Computed values

| formula | space group | theory | result | experiment |
|---|---|---|---|---|
| Na2PbSnS4 | No. 31 | r²SCAN+rVV10 | atomic volume 26.5 Å3/atom | - |
| thallium(I) perchlorate | No. 62 | r²SCAN shifted to the HSE06 gap | zero-frequency electronic refractive index 1.73; high-frequency dielectric constant 3.01; refractive index n (λ = 589 nm) 1.76; birefringence in the long-wavelength limit 0.007; birefringence at 589 nm 0.008; Abbe value 46 | refractive index = 1.6427 (at 589 nm, least principal value) |
| Pt2Ag3Au3 | No. 71 | r²SCAN | abs. cross section per particle volume (small sphere in water, 400–700 nm) 22 μm²/μm³; abs. cross section per particle volume (small sphere in water, 700–1350 nm) 4.2 μm²/μm³ | - |
| NiTcF6 | No. 148 | r²SCAN+U | spin splitting between the valence band edges 1.71 eV; conduction band edge splitting ΔEc between spin channels 0.66 eV | - |
| BaV3(BO3)4 | No. 1 | r²SCAN+U | single-crystal elastic constant C44 53.5 GPa; single-crystal elastic constant C55 52.1 GPa; single-crystal elastic constant C66 61.3 GPa; single-crystal elastic constant C14 -5.8 GPa; single-crystal elastic constant C15 -23.0 GPa; single-crystal elastic constant C16 -16.0 GPa | - |
| V3As2O9 | P4bm | r²SCAN+U+rVV10 shifted to the HSE06 gap | threshold energy for direct absorption of 1 per micrometer 3.99 eV; calculated optical absorption onset relative to Eg 0.28 eV; threshold energy for direct absorption of 10 per micrometer 4.51 eV; absorption coefficient at 589 nm from direct transitions 0.00 per μm; ideal solar cell efficiency for a 0.5 μm thick absorber with direct absorption only 0.0 % | - |
| Ca2LaYSe4 | P2/m | r²SCAN+rVV10 | nearest-neighbour bond length d(Ca–Se) 2.89 Å; nearest-neighbour bond length d(Y–Se) 2.93 Å; nearest-neighbour bond length d(La–Se) 3.01 Å | - |
| LiCrGeS3 | No. 11 | r²SCAN+rVV10 | hole density-of-states effective mass 2.6 mₑ; effective DOS Nv (T = 300 K) 1.1e+20 cm⁻³; separation of the two highest valence bands in the VBM spin channel 0.14 eV | - |
| RbLiWBr6 | No. 15 | r²SCAN+U+rVV10 | net magnetic moment μ 0.00 Bohr magnetons per atom | - |
| CsNdP4O12 | P21/c | r²SCAN | atomic volume 14.3 Å3/atom | volume = 14.13 Å³/atom (diffraction) |
| Ca2LaMn4AmO12 | No. 6 | r²SCAN+U | N(EF) 0.24 per eV per atom | - |
| Cs2MgZnSb2 | No. 72 | r²SCAN+rVV10 | average partial charge on cesium by Bader partitioning 0.68 e; average partial charge on magnesium by Bader partitioning 1.54 e; average partial charge on zinc by Bader partitioning 0.33 e; average partial charge on antimony by Bader partitioning -1.61 e | - |